{"formula": "Ta2Nb4Se15", "sg": "Cm", "xc": "SevenNet-l3i5 (machine-learned potential)", "volume [Å³/atom]": 27.3}
{"formula": "AlO4Sb", "sg": "P3_121, No. 152", "case": "(0001)-plane biaxial strain: +1.5%", "xc": "PET-OMAD-S (machine-learned potential)", "volume [Å³/atom]": 15.9}
{"formula": "hexagonal B2V", "xc": "SevenNet-l3i5 (machine-learned potential)", "volume [Å³/atom]": 7.9, "experiment": "volume = 7.82 Å³/atom (diffraction)"}
{"formula": "FHHf2", "sg": "P-4m2, No. 115", "case": "pressure: 6 GPa", "xc": "DFT (LDA)", "volume [Å³/atom]": 12.6}
{"formula": "BaHf2O6Sr", "sg": "P4/mmm, No. 123", "xc": "DFT (PBE)", "volume [Å³/atom]": 14.5}
{"formula": "AlGaIn2N4", "sg": "Pm, No. 6", "case": "(010)-plane biaxial strain: +3%", "xc": "DFT (r2SCAN)", "volume [Å³/atom]": 13.6}
{"formula": "K6Mn7O14", "sg": "R-3, No. 148", "xc": "PBE+U", "volume [Å³/atom]": 13.4}
{"formula": "AlN3Ti4", "sg": "P6_3/mmc, No. 194", "case": "(0001)-plane biaxial strain: +1%", "xc": "GFN1-xTB (tight binding)", "volume [Å³/atom]": 10.4, "experiment": "unstrained AlN3Ti4 (P63/mmc): volume = 11.33 Å³/atom (diffraction)"}